Computed values

Within r2SCAN, the potassium cadmium oxide K₂CdO₂ in C2/c, #15 is found to have a bulk modulus of 47 GPa.
intermetallic NiAuGa₄ in P4/mmm, #123 was studied in r2SCAN, where its bulk modulus equals 108 GPa.
Within r2SCAN+rVV10, Ge₂NbMo₂Te₅ in I4̄2m, #121 is found to have a bulk modulus of 112 GPa.
the zinc vanadium oxide Zn₂V₂O₇ in P2₁/c, #14 was studied in r2SCAN, where its bulk modulus equals 107 GPa. Measurements on Zn2V2O7 (C2/c) find a bulk modulus of 58 GPa (powder, synchrotron XRD under pressure).
Al₆RbSi₂F₂₇ in P6̄m2, #187 was studied in r2SCAN, where its bulk modulus equals 39 GPa.
Within r2SCAN, ReMoMnSr₂TlO₁₂ in C2/c, #15 is found to have a bulk modulus of 50 GPa.
Within r2SCAN, ordered ReGa₀.₅Al₀.₅ in P4mm, #99 is found to have a bulk modulus of 240 GPa.
Within r2SCAN, YNb4C5 in C2/m is found to have a bulk modulus of 257 GPa.